Computed values

When MnP-type NiSi (at 5 GPa) is calculated with GGA-PBEsol, the atomic volume is 11.5 Å³/atom. Measurements on NiSi (Pnma) at ambient pressure find a volume of 12.09 Å³/atom (diffraction).